Simulation summary

With r2SCAN+rVV10, we obtain for Y8BiSb3Te4 [R-3m, rhombohedral] a bulk modulus of 65 GPa.

With r2SCAN+rVV10, we obtain for C10H12CuN8S2 [P21/c, monoclinic] a bulk modulus of 16 GPa.

In experiments on ZnV2O6 (monoclinic ambient phase, C2/m), the bulk modulus is 129 GPa (300 K, high-pressure synchrotron powder XRD). Calculations on zinc metavanadate [P-1, triclinic] with r2SCAN meta-GGA yield a bulk modulus of 97 GPa.

With r2SCAN+rVV10, we obtain for C18H18Cl2N2O2 [P-1, triclinic] a bulk modulus of 12 GPa.

Calculations on YReB4 [Pbam, orthorhombic] with r2SCAN meta-GGA yield a bulk modulus of 238 GPa.

With r2SCAN meta-GGA, we obtain for Gd2Zn(SO4)2(TeO3)2 [P-1, triclinic] a bulk modulus of 49 GPa.

Calculations on BaGaBi [P3m1, trigonal] with r2SCAN+rVV10 yield a bulk modulus of 37 GPa.

With r2SCAN+U, we obtain for Ba2ScWO6 [R-3m, rhombohedral] a bulk modulus of 163 GPa.

With r2SCAN meta-GGA, we obtain for VZn2Al [P4/mmm, tetragonal] a bulk modulus of 104 GPa.

Calculations on Ag2AuIn [I-4m2] with r2SCAN meta-GGA yield a bulk modulus of 103 GPa.

Calculations on LaMgCu4 [F-43m] with r2SCAN meta-GGA yield a bulk modulus of 88 GPa.

Calculations on ordered SrGe0.25Si0.75 [Pmm2, orthorhombic] with r2SCAN meta-GGA yield a bulk modulus of 46 GPa.

With r2SCAN meta-GGA, we obtain for MgPtGa3 [I4mm, tetragonal] a bulk modulus of 88 GPa.

Calculations on Ba6Ga3O [P21] with r2SCAN meta-GGA yield a bulk modulus of 16 GPa.

Calculations on Cs4CdBi2 [R-3m] with r2SCAN+rVV10 yield a bulk modulus of 10 GPa.

With r2SCAN+U, we obtain for Sr3ZrV2O9 [C2, monoclinic] a bulk modulus of 164 GPa.

With r2SCAN+U, we obtain for NiTa2Te2O10 [P-1, triclinic] a bulk modulus of 76 GPa.

Calculations on Ca2FeSbO6 [P21/m, monoclinic] with r2SCAN+U yield a bulk modulus of 166 GPa.

With r2SCAN meta-GGA, we obtain for ordered BaMg2.5Zn2.5 [Pmmm, orthorhombic] a bulk modulus of 38 GPa.

With r2SCAN meta-GGA, we obtain for Y5Co2B6 [R-3m, rhombohedral] a bulk modulus of 104 GPa.

Calculations on Ba2Ag2TeSF2 [P4mm, tetragonal] with r2SCAN meta-GGA yield a bulk modulus of 51 GPa.

With r2SCAN+U, we obtain for Sr4CoSbO8 [Cmmm] a bulk modulus of 116 GPa.

Calculations on K3BS3 [P21/c] with r2SCAN+rVV10 yield a bulk modulus of 21 GPa.

With r2SCAN+U, we obtain for Ba(VO)2(HSeO3)2(SeO3)2 [P21/c, monoclinic] a bulk modulus of 45 GPa.

Calculations on La3Al5O12 [Ia-3d, cubic] with r2SCAN meta-GGA yield a bulk modulus of 172 GPa.

With r2SCAN meta-GGA, we obtain for dolomite-type SrMg(CO3)2 a bulk modulus of 90 GPa.

Calculations on LaRhAs [P-6m2, hexagonal] with r2SCAN meta-GGA yield a bulk modulus of 109 GPa.

With r2SCAN+U, we obtain for V4O7F5 [P1] a bulk modulus of 25 GPa.

Calculations on Y5Pt4 [Pnma] with r2SCAN meta-GGA yield a bulk modulus of 94 GPa.

With r2SCAN meta-GGA, we obtain for FeB-type manganese monoboride a bulk modulus of 272 GPa.

With r2SCAN meta-GGA, we obtain for Sr7H12Br2 [P-6, hexagonal] a bulk modulus of 39 GPa.

Calculations on C7H6CdN4S2 [P21/c, monoclinic] with r2SCAN+rVV10 yield a bulk modulus of 17 GPa.